{"compound": "TlLi₂Cl₃", "system": "thin (010)-oriented layer, film thickness ~8 Å, plane indexed on the ordered lattice", "method": "DFT-HSE06", "E_vac − E_CBM [eV]": 2.54}
{"compound": "rhombohedral In₂O₃", "space_group": "R-3", "system": "(11-20) surface plane, 5.5 Å thin film", "method": "DFT-PBEsol", "E_vac − E_CBM [eV]": 5.39, "experiment": "In2O3 (Ia-3): electron affinity 4.5 eV"}
{"compound": "GaZn₂AgS₄", "system": "thin (100)-oriented layer, ~11 Å slab cut parallel to {110} of the tetragonal parent structure, with Te occupying the outermost S sites", "method": "DFT-PBEsol", "E_vac − E_CBM [eV]": 4.33}
{"compound": "orthorhombic LaPTe", "space_group": "Pnma", "system": "(010) surface plane, 8.0 Å thin film", "method": "DFT-PBEsol", "E_vac − E_CBM [eV]": 4.17}
{"compound": "monoclinic HgAg₂GeS₃Te", "space_group": "Cm", "system": "(010) surface plane, 4.0 Å thin film", "method": "r²SCAN+D3(BJ)", "E_vac − E_CBM [eV]": 4.01}
{"compound": "trigonal InZnCsCl₆", "space_group": "P312", "system": "(11-20) surface plane, 12.9 Å thin film", "method": "DFT-r2SCAN", "E_vac − E_CBM [eV]": 3.57}
{"compound": "triclinic ReSeTe", "space_group": "P-1", "system": "two-dimensional (2D) nanosheet, layer count 1", "method": "r²SCAN+D3(BJ)", "E_vac − E_CBM [eV]": 3.82}
{"compound": "trirutile-type Bi₂MgO₆", "system": "(001) surface plane, 14.7 Å thin film", "method": "DFT-HSE06", "E_vac − E_CBM [eV]": 6.14}
{"compound": "Gd₂O₃", "system": "thin (11-20)-oriented layer, roughly 7 Å in thickness, outermost Gd sites occupied by Ga", "method": "DFT-HSE06", "E_vac − E_CBM [eV]": 4.34}
{"compound": "monoclinic TaScO₄", "space_group": "P2/m", "system": "two-dimensional (2D) nanosheet, layer count 1", "method": "HISS+SOC", "E_vac − E_CBM [eV]": 3.87}
{"compound": "Al2GeO5", "space_group": "Cmcm", "system": "(001) surface, 14.2 Å film", "method": "sX-LDA", "E_vac − E_CBM [eV]": 4.45}
{"compound": "rhombohedral YNaSSe", "space_group": "R3m", "system": "(11-20) surface plane, 8.0 Å thin film", "method": "HISS", "E_vac − E_CBM [eV]": 2.25}
{"compound": "RbGeO6I", "space_group": "P312", "system": "(11-20) surface, 10.1 Å film", "method": "DFT (LDA)", "E_vac − E_CBM [eV]": 5.35}
{"compound": "rhombohedral CuSr₂O₂Br", "space_group": "R-3m", "system": "(11-20) surface plane, 6.0 Å thin film", "method": "PBEsol+U+D3", "E_vac − E_CBM [eV]": 1.20}
{"compound": "orthorhombic AlLu₂LaO₆", "space_group": "Pmn2₁", "system": "(110) surface plane, 9.3 Å thin film", "method": "mBEEF", "E_vac − E_CBM [eV]": 1.84}
{"compound": "tetragonal Bi₂AlGa", "space_group": "I-42d", "system": "(110) surface plane, 4.5 Å thin film", "method": "DFT-PBEsol", "E_vac − E_CBM [eV]": 3.73}
{"compound": "monoclinic RhTeCl", "space_group": "C2/m", "system": "two-dimensional (2D) nanosheet, layer count 1", "method": "rVV10", "E_vac − E_CBM [eV]": 4.56}
{"compound": "tetragonal In₂PSb", "space_group": "I-42d", "system": "(110) surface plane, 6.6 Å thin film", "method": "HISS", "E_vac − E_CBM [eV]": 4.38}
{"compound": "rhombohedral AlPSe₃", "space_group": "R3", "system": "two-dimensional (2D) nanosheet, 2 monolayers", "method": "HSE06+D3(BJ)", "remark": "doubtful", "E_vac − E_CBM [eV]": 3.57}
{"compound": "tetragonal Au₂Cs₃Br", "space_group": "P4/mmm", "system": "(110) surface plane, 8.9 Å thin film", "method": "DFT-r2SCAN", "E_vac − E_CBM [eV]": 1.79}
{"compound": "K2NaIrH6", "space_group": "Fm-3m", "system": "(110) surface, 5.7 Å film", "method": "HISS", "E_vac − E_CBM [eV]": 1.49}
{"compound": "orthorhombic TaYN₂O", "space_group": "Pmc2₁", "system": "(110) surface plane, 9.4 Å thin film", "method": "DFT-PBEsol", "E_vac − E_CBM [eV]": 3.48}
{"compound": "trigonal Pb₂CaTe₃", "space_group": "P-3m1", "system": "(10-10) surface plane, 11.8 Å thin film", "method": "DFT (LDA)", "E_vac − E_CBM [eV]": 4.32}
{"compound": "monoclinic Al₂NP", "space_group": "Cm", "system": "(010) surface plane, 8.7 Å thin film", "method": "HISS", "E_vac − E_CBM [eV]": 3.74}
{"compound": "Cs2SnBr4I2", "space_group": "I4/mmm", "system": "(100) surface, 11.9 Å film", "method": "DFT-HSE06", "E_vac − E_CBM [eV]": 4.80}
{"compound": "SnS", "space_group": "I4/m", "system": "(100) surface, 11.1 Å film", "method": "LAK", "E_vac − E_CBM [eV]": 3.68, "experiment": "SnS (orthorhombic (GeS-type, Pnma)): electron affinity 3.78 eV ((100) face, photoemission plus optical absorption)"}
{"compound": "RbScTe2", "space_group": "R-3m", "system": "(11-20) surface, 4.3 Å film", "method": "DFT-PBEsol", "E_vac − E_CBM [eV]": 3.06}
{"compound": "Lu2CAt2", "space_group": "P-3m1", "system": "sheet, 1 layer", "method": "HSE06+D3", "E_vac − E_CBM [eV]": 3.96}
{"compound": "LiInSe2", "space_group": "R-3m", "system": "(10-10) surface, 6.7 Å film", "method": "DFT-PBEsol", "E_vac − E_CBM [eV]": 4.53}
{"compound": "KGeO6I", "space_group": "P312", "system": "(11-20) surface, 5.0 Å film", "method": "DFT-PBEsol", "E_vac − E_CBM [eV]": 4.97}
{"compound": "trigonal YSiTe₃", "space_group": "P-31m", "system": "two-dimensional (2D) nanosheet, 3 monolayers", "method": "LDA+SOC", "E_vac − E_CBM [eV]": 4.97}
{"compound": "triclinic NaPSe₃", "space_group": "P-1", "system": "(100) surface plane, 17.6 Å thin film", "method": "DFT-HSE06", "E_vac − E_CBM [eV]": 3.94}